Simulation summary

| crystal | symmetry | functional | volume [Å3/atom] | experiment |
|---|---|---|---|---|
| Sb2O5 | Cmmm | TM | 13.7 | Sb2O5 (C2/c): volume 11.37 Å³/atom (diffraction) |